DFT results

[DFT (PBE)] Mg6SiSb2Te (P1): mean atomic volume = 28.4 Å³/atom
[r2SCAN+rVV10] RbLaHf2O6 (P4/mmm): mean atomic volume = 13.9 Å³/atom
[DFT (PBE)] In₂LaPt (#63): mean atomic volume = 24.2 Å³/atom
[r2SCAN meta-GGA] potassium fluoride (#221): mean atomic volume = 16.1 Å³/atom [observed: KF (Fm-3m): volume = 19.11 Å³/atom (diffraction)]
[r2SCAN meta-GGA] iron phosphorus trisulfide (#12): mean atomic volume = 20.4 Å³/atom [observed: volume = 19.73 Å³/atom (diffraction)]
[r2SCAN meta-GGA] GaHfPt (#194): mean atomic volume = 16.9 Å³/atom
[HSEsol] MgCdS2 (I-42d): mean atomic volume = 23.4 Å³/atom
[r2SCAN meta-GGA] Ag₄BaGa₄ (#97): mean atomic volume = 21.8 Å³/atom
[DFT (PBEsol)] BCoW (#62): mean atomic volume = 10.0 Å³/atom [observed: volume = 10.20 Å³/atom (diffraction)]
[r2SCAN meta-GGA] CuS₆ScZr₂ (#162): mean atomic volume = 20.4 Å³/atom
[r2SCAN+rVV10] As₃CsK₂Zn₃ (#193): mean atomic volume = 27.5 Å³/atom
[DFT (PBE)] Li14Si3B3 (Pm): mean atomic volume = 14.4 Å³/atom
[r2SCAN meta-GGA] KLuP₂S₆ (#4): mean atomic volume = 23.7 Å³/atom
[r2SCAN+rVV10] K2CuPtCl6 (P21): mean atomic volume = 24.9 Å³/atom
[r2SCAN meta-GGA] LiO₆ScTi₂ (#26): mean atomic volume = 10.2 Å³/atom
[r2SCAN meta-GGA] Co₂EuLaO₆ (#31): mean atomic volume = 10.9 Å³/atom